Computed values

Within hybrid DFT (HSE06), a film, in (010) orientation, of CuInS2 (copper indium disulfide) (slab thickness of about 8 Å, indexed in the ordered cell, S atoms nearest the surface replaced with O) is found to have a computed VBM–CBM gap of 1.48 eV.
Within hybrid DFT (HSE06), the NiMgP(100) surface (space group No. 129) (9.4 Å thick film) is found to have a computed VBM–CBM gap of 0.00 eV.
The (10-10) surface of MgCu3Ga2 (space group P63/mmc) (7.2 Å film) was studied in DFT-PBEsol, where its computed VBM–CBM gap equals 0.00 eV.
Within r²SCAN+SOC, ordered Cs0.5Rb0.5CdSb (space group No. 99) is found to have a computed VBM–CBM gap of 0.00 eV.
Within v2-sregTM, SbAgSe2 (space group No. 166) is found to have a computed VBM–CBM gap of 0.00 eV. Experiment gives SbAgSe2 (Fm-3m) a band gap of 0.58 eV (298 K).
the MoZr5(110) surface (space group No. 123) (4.7 Å thick film) was studied in v2-sregTM, where its computed VBM–CBM gap equals 0.00 eV.
Within DFT (LDA), IrAu2Zn5 (space group I4/mmm) is found to have a computed VBM–CBM gap of 0.00 eV.
A film, in (001) orientation, of RhV (slab thickness of about 13 Å, indexed in the ordered cell, Rh atoms nearest the surface replaced with Ru) was studied in DFT-PBEsol, where its computed VBM–CBM gap equals 0.00 eV.
Within HISS, the ordered Cd0.4Zn0.6S(010) surface (space group No. 8) (7.8 Å thick film) is found to have a computed VBM–CBM gap of 3.61 eV.
Within hybrid DFT (HSE06), ordered MgGeP0.5Sb1.5 (space group No. 5) is found to have a computed VBM–CBM gap of 1.24 eV.
Sn3HfBa4O12 (space group No. 166) was studied in N12, where its computed VBM–CBM gap equals 3.50 eV.
Within DFT-PBEsol, SrPt2Zn4 (space group P42/mnm) is found to have a computed VBM–CBM gap of 0.00 eV.
The (010) surface of FeAsSe (space group P21/c) (8.7 Å film) was studied in hybrid DFT (HSE06), where its computed VBM–CBM gap equals 0.27 eV. Experiment gives bulk FeAsSe (arsenopyrite type, P21/c) a band gap of 0.6 eV (ceramic, thermal gap, from data at 600-900 K, resistivity versus temperature).
The (100) face of PbO2 (plumbic oxide) (space group No. 12) (7.8 Å thick film) was studied in hybrid DFT (HSE06), where its computed VBM–CBM gap equals 1.35 eV. As measured, bulk PbO2 (β, P42/mnm) has an optical gap of 1.7 eV.
the Ti2Se(001) surface (space group No. 12) (9.1 Å thick film) was studied in DFT (r2SCAN), where its computed VBM–CBM gap equals 0.00 eV.
the AgPd2Mg7(11-20) surface (space group No. 156) (9.2 Å thick film) was studied in DFT (r2SCAN), where its computed VBM–CBM gap equals 0.00 eV.
Within hybrid DFT (HSE06), the SnBaS3(001) surface (space group No. 62) (21.8 Å thick film) is found to have a computed VBM–CBM gap of 1.83 eV.
SbVO4 (space group No. 88) was studied in hybrid DFT (HSE06), where its computed VBM–CBM gap equals 2.33 eV.
the ScAsTe(010) surface (space group No. 62) (9.7 Å thick film) was studied in WC, where its computed VBM–CBM gap equals 0.00 eV.
The (110) face of Ag2O3 (silver sesquioxide) (space group No. 43) (4.0 Å thick film) was studied in DFT-PBEsol, where its computed VBM–CBM gap equals 0.00 eV.
Within HSEsol, TaHfSe2Te2 (space group No. 10) is found to have a computed VBM–CBM gap of 0.00 eV.
Within DFT (r2SCAN), ordered Tl2CSe2.5S0.5 (space group No. 1) is found to have a computed VBM–CBM gap of 1.55 eV.
Within r²SCAN+D3(BJ), ZrTeSe4 (space group No. 12) is found to have a computed VBM–CBM gap of 0.72 eV.
Y3BiMo4N12 (space group C2) was studied in WC, where its computed VBM–CBM gap equals 1.51 eV.
A nanosheet of ordered Hf0.25Zr0.5Ti0.25S2 (space group No. 6) (2L) was studied in HSE06+D3, where its computed VBM–CBM gap equals 1.53 eV.
Within HSEsol, the Cu3VO6(110) surface (space group No. 36) (13.2 Å thick film) is found to have a computed VBM–CBM gap of 1.96 eV.
Hf2Nb2Zn (space group I4/mmm) was studied in vdW-DF-C09, where its computed VBM–CBM gap equals 0.00 eV.
Within hybrid DFT (HSE06), the ordered Cd0.25Zn0.75S(11-20) surface (space group No. 160) (3.9 Å thick film) is found to have a computed VBM–CBM gap of 3.75 eV. When Cd0.25Zn0.75S (alloy, P63mc) is measured, the band gap is 3.2 eV (film, optical absorption).
Within hybrid DFT (HSE06), the Co2RhMo(11-20) surface (space group No. 156) (8.0 Å thick film) is found to have a computed VBM–CBM gap of 0.00 eV.
A film, in (010) orientation, of PdTi (~11 Å thick, indexed on the ordered crystal's axes) was studied in HISS, where its computed VBM–CBM gap equals 0.00 eV.
Within hybrid DFT (HSE06), the ZnCa3(100) surface (space group No. 62) (7.9 Å thick film) is found to have a computed VBM–CBM gap of 0.00 eV.
the FeCa2N2(001) surface (space group No. 12) (5.6 Å thick film) was studied in hybrid DFT (HSE06) (remark: not the ground state), where its computed VBM–CBM gap equals 0.00 eV.